First-principles data

K2TeO4 (I4/mmm, No. 139), at the lattice parameters of Rb2TeO4
functional: HSE06
theoretical band gap: 2.68 eV

Ti2Te (P63/mmc, No. 194)
functional: HSE06
theoretical band gap: 0.00 eV

RbK2H2F (I4/mmm, No. 139)
functional: DD-RSH-CAM
theoretical band gap: 6.96 eV

LaGaGe (P6/mmm)
functional: r2SCAN
theoretical band gap: 0.00 eV

BiSbSTe2 (Cm, No. 8), +2% strain along the [010] axis, no transverse cell relaxation
functional: RS-DDH
theoretical band gap: 0.58 eV

MgB2C2 (Pnnm, No. 58), +1.8% shear deformation between [010] and [001]
functional: HSE06
theoretical band gap: 2.26 eV

MgZnO2 (R3m)
functional: DD-RSH-CAM
theoretical band gap: 4.99 eV
expt.: MgZnO2 (alloy, P63mc): band gap 4.5 eV (film)

RbCrS2 (R3m, No. 160)
functional: HSE06
theoretical band gap: 2.49 eV

CaGa2Se4 (P-42m, No. 111)
functional: LDA
theoretical band gap: 0.82 eV

CsBaIrH6 (F-43m, No. 216)
functional: rev-vdW-DF2
theoretical band gap: 2.69 eV

Ba6ZrSe8 (Fm-3m, No. 225)
functional: HSE06
theoretical band gap: 2.78 eV

K2NaBi (P63/mmc, No. 194), biaxial ε∥ = -3%, (0001) plane
functional: optB88-vdW
remark: doubtful: the gap is so narrow that the bands may be crossed or inverted
theoretical band gap: 0.04 eV

CaZnO2 (P-4m2, No. 115)
functional: HSE06
theoretical band gap: 2.69 eV

Ge2Si (P3m1, No. 156)
functional: GLLB-SC
theoretical band gap: 0.87 eV

Fe2Co3Ge (P-3m1, No. 164), -3% strain along the [0001] axis, no transverse cell relaxation
functional: HSE06
theoretical band gap: 0.00 eV

polar orthorhombic HfO2 (Pca21, No. 29), 5 GPa
functional: TASK
theoretical band gap: 5.83 eV
expt.: HfO2 (phase not stated) at ambient pressure: band gap 5.8 eV (approximate value)

ZrNbSi2Sb2 (P4mm, No. 99)
functional: PBEsol
theoretical band gap: 0.00 eV

Sc3PdO (I4/mcm, No. 140)
functional: HISS
theoretical band gap: 0.00 eV

Nb2Al (P63/mmc, No. 194)
functional: HSE06
theoretical band gap: 0.00 eV
expt.: Nb2Al (P42/mnm): band gap 0 eV (a metal, no gap)

Mo6CuAl (Pm-3, No. 200)
functional: HSE12s
theoretical band gap: 0.00 eV

MgSc2GeO6 (R-3), on the lattice of MgY2GeO6
functional: ωB97X
theoretical band gap: 11.38 eV

Zr3TiS8 (R-3m, No. 166), 2 GPa
functional: r2SCAN+D3(BJ)
theoretical band gap: 0.49 eV

BaMgRh2N2 (P4/mmm, No. 123)
functional: HSE06
theoretical band gap: 0.00 eV

LaScInN3 (P2/m, No. 10), at the lattice parameters of YScInN3
functional: HSE06
theoretical band gap: 0.82 eV